Simulation summary

Crystal	Space group	System	Functional	Remark	Result	experiment
orthorhombic PbBiO2Cl	Cmcm	(110) face, 5.1-Å-thick slab	HSEsol	-	calculated band gap 3.9 eV	PbBiO2Cl (Cmcm): optical gap = 2.45 eV (at an unstated temperature, by diffuse reflectance, on a powder)
cubic MgNi4Zn	F-43m	-	DFT (LDA)	-	density of states within about 0.4 eV of the Fermi level 0.947 states/eV per atom	-
Pt2Ag	-	(11-20) slab, ~12 Å slab cut parallel to {110} of the cubic parent structure, with Au occupying the outermost Ag sites	DFT-HSE06	-	density of states within about 0.2 eV of the Fermi level 0.715 states/eV per atom	-
Sc6AsP2Sb3	C2/m	neutral O interstitial, 36-atom cell	DFT-HSE06	-	density of states within about 0.4 eV of the Fermi level 0.166 states/eV per atom	-
hexagonal Fr2RbSb	P6_3/mmc	(0001) face, 12.0-Å-thick slab	mBEEF	doubtful: it includes the strain energy of another functional's geometry	surface energy 0.1 J/m²	-
tetragonal Rh2CoAl4	P4/mmm	-	AM05+SOC	-	density of states within about 0.4 eV of the Fermi level 0.468 states/eV per atom	-
rhombohedral ScGa3Al2N6	R3	neutral vacant aluminum site (Va_Al) (site 1 of 2), supercell of 48 atoms	DFT-PBEsol	-	net spin moment of the cell 3 μB; largest spin moment on one atom 0.443 μB	-
In2AlAs2Sb	I-4m2	(100) surface, 6.5 Å film	DFT-PBEsol	-	calculated band gap 0.0 eV	-